Comparing methods with experiment: volume

### UCu2Si2 (I4/mmm)
| source | value | notes |
|---|---|---|
| r²SCAN | 15.85 Å³/atom | calculated |
| PBE | 15.77 Å³/atom | calculated |
| PBEsol | 15.12 Å³/atom | calculated |
| lab | 15.75 Å³/atom | diffraction |

### alpha-BiFeO3
| source | value | notes |
|---|---|---|
| HSE06 | 12.55 Å³/atom | calculated |
| PBE | 12.78 Å³/atom | calculated |
| r²SCAN | 12.45 Å³/atom | calculated |
| lab | 12.47 Å³/atom | 295 K, diffraction |

### RbLi7Ge8 (P63mc)
| source | value | notes |
|---|---|---|
| r²SCAN | 20.95 Å³/atom | calculated |
| lab | 21.55 Å³/atom | diffraction |

### C4H4I2 (P-1)
| source | value | notes |
|---|---|---|
| HSE06+D3 | 17.55 Å³/atom | calculated |
| rVV10 | 16.16 Å³/atom | calculated |
| r2SCAN+D3(BJ) | 16.51 Å³/atom | calculated |
| lab | 16.56 Å³/atom | 90 K, diffraction |

### CH8N3O4PS (C2/c)
| source | value | notes |
|---|---|---|
| r2SCAN+rVV10 | 9.46 Å³/atom | calculated |
| lab | 9.82 Å³/atom | 293 K, diffraction |

### Ag3RuO4 (P4122)
| source | value | notes |
|---|---|---|
| r²SCAN | 13.35 Å³/atom | calculated |
| lab | 13.28 Å³/atom | 293 K, diffraction |

### C8H7CoN3O2S2 (P-1)
| source | value | notes |
|---|---|---|
| r2SCAN+rVV10 | 11.74 Å³/atom | calculated |
| lab | 12.50 Å³/atom | 298 K, diffraction |

### KLaO2 (R-3m)
| source | value | notes |
|---|---|---|
| PBE | 19 Å³/atom | calculated |
| PBEsol | 18.21 Å³/atom | calculated |
| LDA | 17.55 Å³/atom | calculated |
| lab | 18.49 Å³/atom | diffraction |

### Se2O5 (P21/c)
| source | value | notes |
|---|---|---|
| r2SCAN+D4 | 15.36 Å³/atom | calculated |
| r2SCAN+rVV10 | 15.16 Å³/atom | calculated |
| HSE06+D3 | 15.17 Å³/atom | calculated |
| lab | 15.85 Å³/atom | diffraction |

### KCo(HCO2)3 (P6322)
| source | value | notes |
|---|---|---|
| r2SCAN+U | 12.97 Å³/atom | calculated |
| lab | 12.82 Å³/atom | 293 K, diffraction |
| lab | 12.83 Å³/atom | 110 K, diffraction |
| lab | 12.77 Å³/atom | 180 K, diffraction |

### lacunar spinel GaV4Se8 (F-43m)
| source | value | notes |
|---|---|---|
| PBE0 | 21.17 Å³/atom | calculated |
| r²SCAN | 20.42 Å³/atom | calculated |
| PBEsol | 19.51 Å³/atom | calculated |
| lab | 20.02 Å³/atom | diffraction |

### C4H5FO2 (P21/c)
| source | value | notes |
|---|---|---|
| r2SCAN+rVV10 | 9.17 Å³/atom | calculated |
| lab | 10.01 Å³/atom | 150 K, diffraction |

### K2Zr2O5 (Pnna)
| source | value | notes |
|---|---|---|
| r²SCAN | 15.32 Å³/atom | calculated |
| r2SCAN+U | 15.32 Å³/atom | calculated |
| r2SCAN+rVV10 | 15.12 Å³/atom | calculated |
| lab | 15.36 Å³/atom | diffraction |

### (NH4)2AlB5O10·4H2O (C2221)
| source | value | notes |
|---|---|---|
| r²SCAN | 8.89 Å³/atom | calculated |
| lab | 9.12 Å³/atom | 293 K, diffraction |

### orthorhombic PbO
| source | value | notes |
|---|---|---|
| LDA | 18.19 Å³/atom | calculated |
| PBEsol | 19.39 Å³/atom | calculated |
| r²SCAN | 20.5 Å³/atom | calculated |
| lab | 19.30 Å³/atom | diffraction |
| lab | 19.08 Å³/atom | diffraction |
| lab | 19.22 Å³/atom | diffraction |

### Ba3Cr2O8 (R-3m)
| source | value | notes |
|---|---|---|
| r²SCAN | 15.68 Å³/atom | calculated |
| PBEsol | 15.22 Å³/atom | calculated |
| PBE | 16.07 Å³/atom | calculated |
| lab | 15.68 Å³/atom | 296 K, diffraction |
| lab | 15.74 Å³/atom | diffraction |